First-principles data

When LaPd2Ge2 in No. 139 is calculated with GGA-PBE, the V/N is 19.8 Å³ per atom.

When SrPbTi2O6 in No. 123 (+1% biaxial strain in the (001) plane) is calculated with GGA-PBE, the strain energy E_s is 2.421 meV atom⁻¹ and the mean in-plane stress (negative in compression) is 3.091 GPa.

When NbN (niobium nitride) in No. 194 (on the lattice of ZrN) is calculated with r²SCAN, the average nearest-neighbor distance is 2.295 angstrom and the mean bond length between the Nb site and its 6 nearest neighbours is 2.295 angstrom.

When ZrVSe4 in P4/mmm is calculated with PET-OMat-S (machine-learned potential) (remark: without LO-TO splitting), the highest phonon wavenumber at q = 0 (without LO–TO splitting) is 185 cm-1.

We ran GGA-PBEsol on CsAgPb2Br6 in No. 123 and found that its V/N is 38.7 Å³ per atom.

We ran PET-OMAD-S (machine-learned potential) on RbYS2 in R-3m (-2% biaxial strain in the (11-20) plane) and found that its V/N is 25.7 Å³ per atom. As measured, unstrained RbYS2 (R-3m) has a volume of 26.95 Å³/atom (302 K, diffraction).

When ZnAg2Ge in No. 225 is calculated with PW91, the formation energy is 0.15 eV/atom.

When InGaS3 in No. 161 is calculated with MACE-MPA-0 (machine-learned potential), the G_VRH is 10.75 GPa, the Young's modulus (Voigt–Reuss–Hill average) is 30.41 GPa, the elastic constant C11 is 97.21 GPa, the elastic constant C12 is 76.70 GPa, the elastic constant C13 is 27.14 GPa and the elastic constant C33 is 90.01 GPa.

We ran LAK on CdSnGe2O7 in No. 5 (+2% uniaxial strain along [100]) and found that its average electron effective mass is 0.28 m_e.

When PbGe3Si2N8 in C2 is calculated with mBJ, the hole effective mass m_h* harmonically averaged over directions is 1.545 m_e.

When In2AlP3 in No. 156 is calculated with PBE0@PBE, the calculated smallest valence-to-conduction band gap at the same k-point is 2.605 eV.

We ran GGA-PBE on Mn4CdO8 in No. 12 and found that its V/N is 12.5 Å³ per atom.